## hexagonal CoSi in P6$_{3}$/mmc, #194, started as NiAs type
DFT (PBEsol) results
B$_{0}$: 199 GPa
measured: CoSi (P213): bulk modulus = 207 GPa

## hexagonal PbZnS$_{2}$ in P6$_{3}$mc, #186, on the lattice of PbZnSe2
DFT (PBE) results
calculated lowest direct band-gap energy E$_{dir}$: 1.345 eV

## trigonal Mg$_{3}$CdZn$_{2}$O$_{6}$ in P3m1, #156
MACE-MPA-0+D3(BJ) (machine-learned potential) results
elastic constant C$_{44}$: 29.28 GPa
Poisson's ratio (Voigt–Reuss–Hill average): 0.359
polycrystalline longitudinal sound velocity: 6.113 km s⁻¹
speed of sound (shear waves, polycrystal): 2.867 km s⁻¹
elastic Debye temperature θ$_{D}$: 412.4 K

## RuSbAs in Pmn21
PET-OMat-S (machine-learned potential) results
softest optical mode frequency at q = 0 (negative if unstable): 94.99 cm^-1

## VReS₂Te₂ in P6̄m2, No. 187
PBE+D3(BJ) results
atomic volume: 19 Å³ per atom

## hexagonal TiWN$_{2}$ in P$\bar{6}$m2, #187, P-6m2 order with 8% unlike pairs
MS2 results
remark: doubtful: it includes the strain energy of another functional's geometry
heat of formation: -0.9 eV/atom

## RbLiTaNbO6 in R3m
DFT (PBEsol) results
remark: without LO-TO splitting
top zone-centre optical mode: 904 cm^-1

## CdI2-type PdTe$_{2}$
DFT (LDA) results
atomic volume: 23 Å³ per atom
measured: volume = 23.90 Å³/atom (113 K, diffraction)

## hexagonal ordered AlSe$_{0.5}$S$_{0.5}$ in P$\bar{6}$m2, #187
PBE+D3(BJ) results
m$_{h}$* (harmonic average over directions): 0.512 m0

## Cu2GaAlO4 in P-3m1
PBE+D3(BJ) results
atomic volume: 11 Å³ per atom

## orthorhombic K$_{2}$FeSn$_{2}$O$_{6}$ in C222$_{1}$, #20
PBE+U results
heat of formation: -1.8 eV/atom

## rhombohedral ordered In$_{1.5}$Ga$_{0.5}$O$_{3}$ in R3, #146
HSE06@PBE results
calculated lowest direct band-gap energy E$_{dir}$: 2.688 eV